First-principles data

1. AlCrTiC in P3m1, under 4 GPa pressure: GGA-PBEsol V/N 11.8 Å³/atom
2. Ti5SiN8 in F-43m: GGA-PBE V/N 10.5 Å³/atom
3. Ge3SiO8 in P2/m, (100)-plane biaxial strain: -1%: r²SCAN V/N 8.9 Å³/atom
4. Zn2Sn2Se3Te in Pmmm: GGA-PBE V/N 25.2 Å³/atom
5. InCuSTe in I212121: GGA-PBEsol V/N 25.0 Å³/atom
6. Bi2Hg in Fmmm: revPBE V/N 33.2 Å³/atom
7. SiGe7 in P-43m: PET-OMAD-S (machine-learned potential) V/N 22.4 Å³/atom
8. VPO5 in C2/c: GGA-PBEsol V/N 11.4 Å³/atom [measured: VPO5 (Pnma): volume = 11.87 Å³/atom (diffraction)]
9. PdPtGeSi in Pm: PET-OMat-S (machine-learned potential) V/N 16.0 Å³/atom
10. CaC2-II: GGA-PBEsol V/N 15.5 Å³/atom [measured: CaC2 (P-1): volume = 16.32 Å³/atom (diffraction)]
11. KBiTi2O6 in Pmm2: GGA-PBEsol V/N 12.7 Å³/atom
12. CuAu-ordered AlGaN2: AM05 V/N 11.0 Å³/atom
13. PbCs2Se3 in C2/m: GGA-PBEsol V/N 40.2 Å³/atom
14. InAl3N4 in P-43m: GGA-PBE V/N 11.8 Å³/atom
15. tetragonal SnO, (001)-plane biaxial strain: -1.2%: optB88-vdW V/N 18.9 Å³/atom [measured: unstrained SnO (P4/nmm): volume = 18.13 Å³/atom (296 K, diffraction)]
16. LaGe in Cmcm: GGA-PBE V/N 30.0 Å³/atom
17. SiSn in Fm-3m: GGA-PBEsol V/N 21.7 Å³/atom
18. LaI3 in P63/m: PET-OMat-S (machine-learned potential) V/N 41.4 Å³/atom
19. Zr2PbCdS6 in Pmm2: GGA-PBEsol V/N 25.6 Å³/atom
20. TiSi2O6 in C222, under 6 GPa pressure: rigid-ion Morse (force field) V/N 14.8 Å³/atom
21. BaBiO2Br in I4mm, -2% uniaxial strain along [110]: PBEsol+D3(BJ) V/N 21.1 Å³/atom
22. Fe2YSi2 in I4/mmm: PET-OMat-S (machine-learned potential) V/N 14.9 Å³/atom
23. Sn2InCuAg4 in Pm, (010)-plane biaxial strain: -1%: PET-OMat-S (machine-learned potential) V/N 19.9 Å³/atom
24. Cs2TlBiI6 in Fm-3m: SevenNet-l3i5 (machine-learned potential) V/N 52.7 Å³/atom